Computed values

According to DFT-PBEsol, orthorhombic Na3Ca2TaO6 (Fddd, orthorhombic) has a volume of 12.6 Å³/atom. Experimentally, it has a volume of 12.81 Å³/atom (298 K, diffraction).
At the DFT-r2SCAN level, tetragonal CrNiRh2 (P4/mmm, tetragonal) (remark: doubtful) shows a volume of 12.9 Å³/atom.
At the DFT-r2SCAN level, rhombohedral InAl2B2As5 (R3m, rhombohedral) shows a volume of 20.2 Å³/atom.
According to PET-OMat-S (machine-learned potential), MnCuGa (P-6m2) has a volume of 13.5 Å³/atom.
According to PET-MAD-S 1.6+D3(BJ) (machine-learned potential), monoclinic ordered Ba0.75Sr0.25PtTe (C2/m, monoclinic) has a volume of 28.1 Å³/atom.
According to PET-OMat-S (machine-learned potential), tetragonal ordered K0.5Rb0.5LiTe (P4mm, tetragonal) has a volume of 31.8 Å³/atom.
According to DFT-PBEsol, Ba4SO3 (P-43m) has a volume of 28.8 Å³/atom.
At the DFT-r2SCAN level, rhombohedral NaLuPo2 (R-3m, rhombohedral) shows a volume of 33.1 Å³/atom.
At the EAM (force field) level, tetragonal NiAu4Cu5 (P4/mmm, tetragonal) shows a volume of 13.9 Å³/atom.
According to DFT-r2SCAN, tetragonal CaCu6Ge2 (P4/mmm, tetragonal) has a volume of 14.7 Å³/atom.
According to PET-MAD-S 1.6 (machine-learned potential), monoclinic Pb3SnTe4 (C2/m, monoclinic) has a volume of 34.5 Å³/atom.
According to DFT (LDA), rhombohedral NiRhF6 (R-3, rhombohedral) (remark: doubtful) has a volume of 10.4 Å³/atom.
According to DFT-r2SCAN, tetragonal ZrTa2N (P4/nmm, tetragonal) has a volume of 15.4 Å³/atom.
At the DFT-r2SCAN level, Ag4ZnCdSi2S4Se4 (P1) shows a volume of 23.0 Å³/atom.
At the PET-OMat-S (machine-learned potential) level, Ta8Rh (I4/mmm) shows a volume of 17.7 Å³/atom.
According to DFT-PBEsol, orthorhombic Mg2ZnO3 (Cmmm, orthorhombic) has a volume of 9.5 Å³/atom.
According to DFT-PBEsol, cubic Cs2KRhF6 (Fm-3m, cubic) has a volume of 18.3 Å³/atom.
At the DFT (LDA) level, rock-salt GaAs (Fm-3m, cubic) shows a volume of 18.2 Å³/atom. Experimentally, GaAs (F-43m) has a volume of 22.59 Å³/atom (diffraction).
At the r2SCAN+rVV10 level, orthorhombic KY2MnO5 (Immm, orthorhombic) shows a volume of 13.3 Å³/atom.
According to GAM, tetragonal La2Au3AgAl4 (P-4m2, tetragonal) has a volume of 21.2 Å³/atom.
At the DFT-PBEsol level, monoclinic Au2InSb (Pm, monoclinic) shows a volume of 21.4 Å³/atom.
At the DFT-HSE06 level, tetragonal Tl2CdSiTe4 (I-42m, tetragonal) shows a volume of 32.7 Å³/atom.
According to DFT-r2SCAN, Co2PtTe6 (P-31m) has a volume of 24.2 Å³/atom.
According to r2SCAN+D3(BJ), WMoSe2Te2 (Cm) has a volume of 23.3 Å³/atom.
At the rev-vdW-DF2 level, HfSnS3Se (Pm) shows a volume of 23.6 Å³/atom.
According to r2SCAN+D3(BJ)-ATM, Heusler Zr2TiAl has a volume of 19.9 Å³/atom.
According to TM, tetragonal LiCuAg2ZrSe4 (P-42m, tetragonal) has a volume of 23.6 Å³/atom.
At the DFT (LDA) level, tetragonal TiVS4 (I4_1md, tetragonal) shows a volume of 17.3 Å³/atom.
At the BEEF-vdW level, cubic Mg4Nb4FeRu3Ni4 (P-43m, cubic) shows a volume of 14.8 Å³/atom.
At the DFT-PBEsol level, monoclinic In6GaB3P4As6 (C2, monoclinic) (remark: doubtful: it relaxed to a cell whose proportions differ from the given one's by over 8%) shows a volume of 21.6 Å³/atom.
According to DFT-PBEsol, orthorhombic MnNiFe6Co6 (Amm2, orthorhombic) has a volume of 11.0 Å³/atom.
According to PET-OMAD-S (machine-learned potential), cubic TiRhP (F-43m, cubic) has a volume of 15.4 Å³/atom.